According to PBEsol, Ru7Rh3 (No. 187) has a density of states within about 0.2 eV of the Fermi level of 0.980 states/eV per atom.

According to PBE, SbTe4 (No. 124) (remark: doubtful) has a density of states within about 0.2 eV of the Fermi level of 0.343 states/eV per atom.

According to PBEsol, PtNi5 (Pmmm) (-3% uniaxial strain along [001]) has a density of states within about 0.2 eV of the Fermi level of 1.652 states/eV per atom, a spin polarisation near the Fermi level of -75.44 % and a largest spin moment on one atom of 0.685 μB.

In experiments on Cu (Fm-3m), the shear modulus is 46 GPa (99.90% pure), the Young's modulus is 117 GPa (hard temper), the C11 is 170 GPa (single crystal, 300 K, ultrasonic pulse-echo) and the C12 is 122 GPa. At the r2SCAN level, Cu (No. 225) shows a density of states within about 0.2 eV of the Fermi level of 0.283 states/eV per atom, a mean Fermi velocity of 11.54 10⁵ m/s, a shear modulus (Hill average) of 57.36 GPa, a Young's modulus (Hill average) of 154.1 GPa, an elastic constant C11 of 201.2 GPa and an elastic constant C12 of 144.8 GPa.

At the PBE level, a sheet of NbMoSe4 shows a density of states within about 0.2 eV of the Fermi level of 0.636 states/eV per atom.

At the PBE level, Ni6As2P (No. 174) shows a density of states within about 0.2 eV of the Fermi level of 0.652 states/eV per atom.

According to PBE, NiAs-type MoN (No. 194) has a density of states within about 0.2 eV of the Fermi level of 0.466 states/eV per atom and a mean Fermi velocity of 6.958 10⁵ m/s.

At the PBEsol level, WCoAl2 (No. 123) shows a density of states within about 0.2 eV of the Fermi level of 0.533 states/eV per atom, a mean Fermi velocity of 4.114 10⁵ m/s, a shear modulus (Hill average) of 81.86 GPa, a Young's modulus (Hill average) of 215.9 GPa, an elastic constant C11 of 384.7 GPa and an elastic constant C12 of 76.39 GPa.